DFT results

Compound; Space group; Theory; Result; observed
VCdTlCl6; #15; HSE06; "calculated E_g^dir 2.67 eV; calculated energy gap including spin-orbit interaction 2.66 eV"; -
SbPS; P1; r2SCAN+rVV10; "K/G 1.54; P-wave velocity V_P 3.07 km/s; transverse sound velocity 1.81 km/s; v_m 2.01 km/s; Debye temperature 201 K; κ_min 0.42 W/(m K)"; -
NiCoTi4; #123; r2SCAN; "reflectance at 450 nm 52 %; reflectance at 550 nm 57 %; reflectance at 633 nm 56 %; reflectance at 650 nm 56 %"; -
C10H10FeN4O10; #2; r2SCAN+rVV10 shifted to the HSE06 gap; "RI (long-wavelength limit) 1.68; high-frequency relative permittivity 2.82; real refractive index (589 nm) 1.71; static electronic birefringence 0.390; refractive-index anisotropy at 589 nm 0.423; direct-transition absorption onset at α = 1 × 10⁴ cm⁻¹ 2.49 eV"; -
NdNiAl; P-62m; r2SCAN; "N_5d(E_F) of Nd in states/(eV·Nd atom) 0.76; N_3d(E_F) of Ni in states/(eV·Ni atom) 0.49; N_3p(E_F) of Al in states/(eV·Al atom) 0.66"; -
Ru2NpGd; #123; r2SCAN; E_f -0.31 eV atom⁻¹; -
Zn6PdLa; #123; r2SCAN; "abs. cross section per particle volume (small sphere in water, 400–700 nm) 19 μm²/μm³; abs. cross section per particle volume (small sphere in water, 700–1350 nm) 3.1 μm²/μm³"; -
Bi12TiO20; I23; r2SCAN shifted to the HSE06 gap; "RI (long-wavelength limit) 2.33; high-frequency relative permittivity 5.44; real refractive index (589 nm) 2.43; V_d 19; direct-transition absorption onset at α = 1 × 10⁴ cm⁻¹ 3.95 eV; calculated energy difference ΔE (absorption onset minus band gap) 0.43 eV"; refractive index = 2.563 (at 633 nm)